copper aluminum chromium selenide (CuAlCr2Se6) in R3
functional: PBEsol
volume per atom: 19 A^3/atom

tantalum vanadium hydride (TaVH) in Cm
functional: PBEsol
volume per atom: 11 A^3/atom

intermetallic Fe3Co2Ni in P4/mmm
functional: MEAM (force field)
volume per atom: 12 A^3/atom

zinc vanadium oxide (ZnV2O6) in C2, P = 10 GPa
functional: PET-MAD-S 1.6+D3(BJ) (machine-learned potential)
volume per atom: 10 A^3/atom
expt.: ZnV2O6 (C2) at ambient pressure: volume = 11.07 Å³/atom (diffraction)

intermetallic Au4In7Bi in Amm2
functional: r²SCAN
volume per atom: 24 A^3/atom

hafnium germanide (Hf2Ge) in I4/mcm, (001) in-plane biaxial strain of -2%
functional: MACE-MPA-0 (machine-learned potential)
volume per atom: 19 A^3/atom

intermetallic LaZnSn in Ima2, ε_[010] = +0.8%, uniaxial
functional: PET-MAD-S 1.6 (machine-learned potential)
remark: doubtful: it relaxed to a cell whose proportions differ from the given one's by over 8%
volume per atom: 26 A^3/atom

ordered In0.5Al0.5P0.5As0.5 in Pmm2
functional: PBE
volume per atom: 25 A^3/atom

Heusler LiAg2Sn
functional: r2SCAN+rVV10
volume per atom: 18 A^3/atom
expt.: volume = 17.90 Å³/atom (293 K, diffraction)

Sb2SeTe2 in R3m
functional: PBE+D3(BJ)
volume per atom: 30 A^3/atom
expt.: Sb2SeTe2 (R-3m): volume = 30.32 Å³/atom (302 K, diffraction)

lanthanum nickel tin hydride (LaNiSnH2) in P6_3/mmc, ε_[0001] = -1.5%, uniaxial
functional: PBE
volume per atom: 15 A^3/atom

ordered Ge0.75Si0.25 in P-6m2, ε_[0001] = -1%, uniaxial
functional: GFN1-xTB (tight binding)
volume per atom: 24 A^3/atom

antifluorite Na2S in Fm-3m, (001) in-plane biaxial strain of +0.8%
functional: PET-OMat-S (machine-learned potential)
volume per atom: 24 A^3/atom
expt.: unstrained Na2S (Fm-3m): volume = 23.39 Å³/atom (diffraction)

ordered GaP0.5Sb0.5 in R3m, (0001) in-plane biaxial strain of -0.5%
functional: SevenNet-0 (machine-learned potential)
volume per atom: 25 A^3/atom

Ca3SbN in Pm-3m, ε_[110] = +2%, uniaxial
functional: PW91
volume per atom: 23 A^3/atom
expt.: unstrained Ca3SbN (Pm-3m): volume = 22.87 Å³/atom (diffraction)

lead tin oxide (PbSnO3) in Amm2, (010) in-plane biaxial strain of +1.5%
functional: LDA
volume per atom: 14 A^3/atom
expt.: unstrained PbSnO3 (Fd-3m): volume = 15.39 Å³/atom (diffraction)

ordered NbMoSe2.5Te1.5 in Pm, ε_[001] = -1.6%, uniaxial
functional: PBE+D3(BJ)
volume per atom: 22 A^3/atom

intermetallic NiPt in Pm-3m
functional: PBEsol
volume per atom: 13 A^3/atom

CSiO4 in C222_1
functional: SevenNet-l3i5+D3(BJ) (machine-learned potential)
volume per atom: 10 A^3/atom

Al6P3As2Sb in Cm
functional: PBEsol
remark: doubtful: it relaxed to a cell whose proportions differ from the given one's by over 8%
volume per atom: 23 A^3/atom

wurtzite AlN in P6_3mc
functional: PBEsol
volume per atom: 10 A^3/atom
expt.: volume = 10.43 Å³/atom (diffraction)

rock-salt PbSe in Fm-3m
functional: PET-OMat-S (machine-learned potential)
volume per atom: 30 A^3/atom
expt.: volume = 28.71 Å³/atom (diffraction)

ordered Mg0.5Zn0.5O in P3m1, (0001) in-plane biaxial strain of -0.8%
functional: PET-MAD-S 1.6 (machine-learned potential)
volume per atom: 12 A^3/atom

La2ScAlO6 in P4/mmm, at 3 GPa
functional: PBE
volume per atom: 12 A^3/atom